DFT results

Sr$_{2}$SnS$_{3}$F$_{2}$ (No. 62) by BLYP → formation energy -2.2 eV per atom
BaCuSeF (No. 129), r2SCAN-optimized structure by PBE0 → calculated band gap 3.2 eV [experimental value: band gap 3.0 eV (P4/nmm, 298 K, bulk, undoped)]
K$_{2}$AgVS$_{4}$ (No. 70) by r2SCAN+rVV10 → volume 25 Å³ per atom [experimental value: volume 26.18 Å³/atom (diffraction)]
vaesite (NiS$_{2}$) by revPBE+D3 (remark: D3 may have made this false) → spin moment of Ni 0.56 μB [experimental value: ordered moment 1.17 μB (for Ni)]